First-principles data

Q: What does r2SCAN+U give for rhombohedral Co2ScSnO6 (R3)?
A: The bulk modulus is 186 GPa.

Task: estimate the DFT-r2SCAN result for cubic Sc12Ni6Bi (Im-3).
Answer: density 4.92 g/cm³

Q: What does DFT-r2SCAN give for orthorhombic KCa2ReN4 (Pmn21)?
A: The electron mass (along b) is 1.9 m_e, the electron mass (along c) is 2.2 m_e and the electron mass (along a) is 12 m_e.

Q: What does r2SCAN+rVV10 give for orthorhombic C3H5KN2O5 (Pnnm)?
A: The volume is 10 Å³/atom.
In the lab, C3H5KN2O5 (Pnnm) shows a volume of 10.72 Å³/atom (296 K, diffraction).

Q: What does DFT-r2SCAN give for hexagonal La3IrSn3Ge2 (P-62m)?
A: The nearest neighbours (Ir–Sn) is 2.84 Å, the nearest neighbours (Sn–Ge) is 3.04 Å and the nearest neighbours (La–Ir) is 3.13 Å.

Task: estimate the r2SCAN+rVV10 result for monoclinic Rb2Sc2USe6 (C2/m).
Answer: distance to the next valence band of its spin 0.00 eV

Task: estimate the DFT-r2SCAN result for tetragonal Hf2MoFe5B2 (P4/mbm).
Answer: volume 12 Å³/atom

Q: What does DFT-r2SCAN give for ScGaGe (Cmcm)?
A: The permittivity at 633 nm (ε1) is -2.5 and the permittivity at 633 nm (ε2) is 22.